Simulation summary

[LAK] CdCsGdSe3 (Cmcm, no. 63): cell volume per atom = 33.6 Å3/atom; vs measured: volume 31.48 Å³/atom (153 K, diffraction)
[PBEsol, at 300 K with vibrations, on the crystal relaxed again in that] ilmenite FeTiO3 (R-3): cell volume per atom = 10.2 Å3/atom; vs measured: volume 10.53 Å³/atom (diffraction)
[vdW-DF-cx] MnAl2O4 spinel (Fd-3m): cell volume per atom = 9.9 Å3/atom
[r2SCAN+D4] GdNi (Cmcm, no. 63): cell volume per atom = 20.1 Å3/atom; vs measured: volume 20.66 Å³/atom (diffraction)